When ScSn2 (Cmcm) is calculated with DFT (r2SCAN), the magnetization M is 0.00 μ_B/atom.
When TlLaTiO4 (P4/nmm) is calculated with G0W0 from r2SCAN (remark: or more), the electron effective mass m* from one-shot GW along the axis of largest mass is 50 mₑ.
We ran Boltzmann equation in r2SCAN on europous fluoride (EuF2) (Fm-3m) (remark: without scattering by electrons or spins) and found that its lattice thermal conductivity anisotropy ratio κ_max/κ_min at 300 K (BTE, r2SCAN) is 1.00, its lattice contribution to the thermal conductivity along the least conducting axis at 300 K, calculated by solving the BTE with the r²SCAN functional is 6.11 W m⁻¹ K⁻¹ and its lattice thermal conductivity (κxx + κyy + κzz)/3 at 300 K in r2SCAN is 6.11 W m⁻¹ K⁻¹.
When KLuZnTe3 (Cmcm) is calculated with DFT (r2SCAN), the ΔHf is -1.23 eV/atom.
We ran r2SCAN0 on monoclinic dysprosium sesquioxide and found that its ρ is 9.16 g/cm3 and its E_compound − E_competing phases is 29 meV atom⁻¹. As measured, Dy2O3 (bcc, Ia-3) has a density of 8.15 g/cm³.
We ran r2SCAN+U on Fe8O9 (P-1) and found that its calculated minimum direct band gap is 1.34 eV.
When ScV2O4 (I41/amd) is calculated with r2SCAN+U, the site magnetic moment (max.) is 1.85 μB, the magnetization is 0.00 T, the absolute spin polarisation at the Fermi level is 0.00 % and the energetic preference for ferromagnetism over the lowest-lying alternative ordering is -87 meV per magnetic atom.
We ran DFT (r2SCAN) on YAgTe2 (P-421m) and found that its calculated minimum direct band gap is 1.13 eV.
When Ag2WSe4 (I-42m) is calculated with r2SCAN+rVV10, the bulk modulus is 24 GPa.
When MgInGaTe4 (I-4) (temperature: 300) is calculated with hybrid DFT (HSE06), the κL along c at 300 K (HSE06, phonon BTE) is 3.16 W m⁻¹ K⁻¹.
When LiMn2P3O10 (P21/m) is calculated with Boltzmann equation in r2SCAN+U, the off-diagonal share of the phonon thermal conductivity at 300 K in an r2SCAN+U BTE calculation is 16.02 % and the r2SCAN+U BTE mode-averaged phonon linewidth normalized by frequency at 300 K is 2.97 %.
We ran DFT (r2SCAN) on stannite CuZn2GaSe4 (I-42m) and found that its LTC in the direction of easiest heat flow at 300 K from the phonon Boltzmann equation at the r2SCAN level is 9.94 W m⁻¹ K⁻¹.
When BaLaCuTe3 (Pnma) is calculated with HSEsol, the atomic volume is 32.6 Å^3/atom. In experiments on it, the volume is 32.60 Å³/atom (diffraction).
We ran strained cells' stresses (r2SCAN+U) on scheelite calcium wolframate and found that its AMSET input longitudinal modulus is 135 GPa.
We ran DFT (r2SCAN) on Sc3AsSe2 (Immm) and found that its ρ is 4.97 g/cm3, its E_compound − E_competing phases is 6 meV atom⁻¹ and its total DOS at the Fermi energy is 0.49 per eV per atom.
We ran AMSET without the carriers' screening of phonons (r2SCAN's bands fitted to HSE06's, with spin-orbit coupling) on stannite Cu2CdSiTe4 (I-42m) and found that its μp at 600 K from AMSET is 79 cm2/V·s, its maximum p-type power factor at 600 K from AMSET is 25.6 μW/(cm K²), its thermoelectric power from AMSET for 10¹⁹ holes/cm³ at 600 K is 360 μV K⁻¹, its peak p-type ZT at 600 K with an assumed lattice thermal conductivity is 0.88, its second-best-axis μp at 600 K computed with AMSET is 73 cm2/V·s and its polar optical phonon scattering rate of holes in the pure crystal at 600 K is 41.4 per ps.
We ran DFT (r2SCAN) on Zn2GeSe4 (I-42m) and found that its magnetization M is 0.00 μ_B/atom.
When SmRh3C (Pm-3m) is calculated with DFT (r2SCAN), the room-temperature resistivity is 22.0 uOhm cm.
When sodium yttrium sulfide (NaYS2) (R-3m) (start: r²SCAN) is calculated with G0W0 from r2SCAN, the minimum direct gap from r²SCAN-based G₀W₀ is 4.88 eV and the difference between the direct and fundamental band gaps (G0W0 from r2SCAN) is 0.90 eV.
When the (112) face of YMoB3 (P21/m) is calculated with DFT (r2SCAN), the surface energy γ is 2.19 J/m2.
We ran DFT (r2SCAN) on Zr4ZnGa3 (Pmm2) and found that its bulk modulus is 120 GPa.
We ran Boltzmann transport in two models of scattering (r2SCAN's bands fitted to HSE06's, with spin-orbit coupling) on PbSb2Te4 (R-3m) (temperature: 900, bands: hse06, doping: 20) and found that its two-signed thermopower at 900 K is 0.0 μV K⁻¹.
We ran DFT (r2SCAN) on SrIn2P2 (P63/mmc) and found that its ΔHf is -0.79 eV/atom.
We ran DFT (r2SCAN) on potassium triniobate (KNb3O8) (P21/c) and found that its magnetization M is 0.00 μ_B/atom.